Calculated properties

Task: estimate the HSE result for F$_{4}$La$_{2}$S$_{2}$Sr in I4/mmm.
Answer: computed E$_{gap}$ 2.69 eV

Task: estimate the DFT-LDA result for ordered ZnS$_{0.5}$Se$_{0.5}$ in R3m (remark: doubtful: it includes the strain energy of another functional's geometry).
Answer: ΔE relative to Cm -1.88 meV atom⁻¹

Q: What does r²SCAN give for platinum in R-3m?
A: The mean atomic volume is 15.4 Å3/atom.
Experimentally, Pt (Fm-3m) has a volume of 15.08 Å³/atom (diffraction).

Q: What does r²SCAN give for TaNbSi2P2 in Pm?
A: The density of states within about 0.4 eV of the Fermi energy is 0.405 states/eV per atom, the VRH Poisson's ratio is 0.284, the polycrystalline P-wave velocity is 5.936 km s⁻¹, the S-wave velocity of the polycrystalline material is 3.262 km s⁻¹ and the Debye temperature from elastic constants is 424.1 K.

Q: What does HSE give for pyrochlore O$_{7}$V$_{2}$Y$_{2}$ (at 3 GPa)?
A: The magnetic moment is 0.18 Bohr magnetons per atom.

Q: What does r²SCAN give for Ge2Te5 in C2/m?
A: The computed lowest direct band-gap energy E$_{dir}$ is 0.170 eV.

Q: What does GGA-PBEsol give for MnGaB in Cmmm?
A: The mean atomic volume is 10.7 Å3/atom.

Task: estimate the DFT-LDA result for C14H24Si2 in C2/m (remark: doubtful).
Answer: harmonic average of the effective mass of holes over crystal directions 2.347 m_0

Task: estimate the r²SCAN result for VZnGa in P63/mmc.
Answer: density of states within about 0.2 eV of the Fermi energy 0.564 states/eV per atom, spin polarization near the Fermi level 6.05 % and largest atomic spin magnetic moment 1.653 Bohr magnetons

Q: What does mBEEF give for Ga$_{2}$Mo$_{3}$Ru$_{3}$ in R3m?
A: The density of states within about 0.2 eV of the Fermi energy is 0.293 states/eV per atom.

Task: estimate the r²SCAN result for Mo$_{3}$Ni$_{2}$O$_{8}$ in P6$_{3}$mc (remark: doubtful: a label or description may not fit the structure that was computed).
Answer: mean atomic volume 11.2 Å3/atom

Task: estimate the r²SCAN result for Al$_{2}$N$_{5}$Sc$_{2}$Y in R3m.
Answer: harmonic average of the effective mass of holes over crystal directions 0.426 m_0

Q: What does HSE give for bismuth monotelluride in Fm-3m (+1.5% biaxial strain in the (001) plane, other dimensions held)?
A: The density of states within about 0.2 eV of the Fermi energy is 0.769 states/eV per atom and the Fermi velocity averaged over the Fermi surface is 12.30 10⁵ m/s.

Q: What does rVV10 give for C$_{12}$H$_{16}$CdN$_{2}$Se$_{8}$ in C2/m?
A: The CBM effective mass is 1.23 m_0.

Q: What does HSE give for Cr$_{2}$MnO$_{8}$ in P-3 (spins up-up-down)?
A: The computed E$_{gap}$ is 2.85 eV.

Task: estimate the LDA+U+SOC result for strontium titanium trioxide in R-3c.
Answer: computed lowest direct band-gap energy E$_{dir}$ 2.323 eV
Experimentally, SrTiO3 (cubic perovskite, Pm-3m) has a smallest direct gap of 3.75 eV (Γ-Γ).